| Crystal | Symmetry | Case | observed | Method | Remark | Result |
|---|---|---|---|---|---|---|
| uranium oxysulfide (UOS) | No. 129 | (100) facet, t_film = 3.7 Å | - | r2SCAN | - | largest spin moment on one atom 2.044 μB |
| KUO3 | Pm-3m | - | ordered moment 0.2 μB (for U, roughly, at a low temperature, by neutron diffraction, on a powder) | r2SCAN | - | largest spin moment on one atom 0.878 μB |
| ferric titanate (Fe2TiO5) | No. 15 | - | - | r2SCAN+rVV10 | - | largest spin moment on one atom 3.830 μB |
| Ba6 Pd1 Sr2 | No. 225 | neutral nitrogen interstitial (N_i), simulation box of 36 atoms | - | HISS | - | largest spin moment on one atom 0.139 μB |
| orthorhombic perovskite SZO | No. 62 | molybdenum on the zirconium site (MoZr), 25% Mo substitution | - | DD-RSH-CAM | doubtful: differences from other cells or methods may come from unequal k-meshes, smearings or other settings | largest spin moment on one atom 1.276 μB |
| Cu3 Nb2 O8 | No. 2 | (001) facet, t_film = 17.3 Å | - | HSE06 | not the ground state | largest spin moment on one atom 0.761 μB |
| Ba1 Mn1 O6 W1 | No. 149 | (11-20) facet, t_film = 7.6 Å | - | PBEsol | - | largest spin moment on one atom 2.523 μB |
| ScCo | Pm-3m | (110) surface, 8.7 Å film | - | HSE06 | - | largest spin moment on one atom 1.647 μB |
| Tl2ReCl6 | Fm-3m | (111) surface, 5.6 Å film | - | PBEsol | not the ground state | largest spin moment on one atom 1.877 μB |
| monoclinic La2MnNiO6 | - | - | La2MnNiO6 (double perovskite): ordered moment 3 μB (ceramic, for Mn, neutron diffraction) | PBEsol | - | largest spin moment on one atom 2.642 μB |
| Fr2NaTlF6 | Fm-3m | neutral Fr vacancy, 40-atom cell | - | r2SCAN+D4 | doubtful: the cell's symmetry or starting geometry may have kept it from a lower structure | largest spin moment on one atom 0.041 μB |
| M-type gadolinium tantalate | No. 15 | - | - | r2SCAN | - | largest spin moment on one atom 6.931 μB |
| tetragonal perovskite potassium manganese fluoride | No. 140 | - | KMnF3 (Pnma): ordered moment 4.8 μB (for Mn, give or take 0.2, at 10 K, by neutron diffraction, on a powder) | LDA+U | - | largest spin moment on one atom 4.178 μB |
| CmCl3 | No. 176 | - | - | r2SCAN+SOC | - | largest spin moment on one atom 6.553 μB; largest orbital moment on one atom, in size 0.194 μB |
| Br6 Cs2 Mn1 | - | (111) film, ~12 Å thick, indexed on the ordered crystal's axes, outermost Cs replaced by Rb | - | HSE06 | - | largest spin moment on one atom 3.481 μB |
| Mn1 Sn1 Te4 Tl2 | No. 121 | - | - | PBEsol | not the ground state | largest spin moment on one atom 4.261 μB |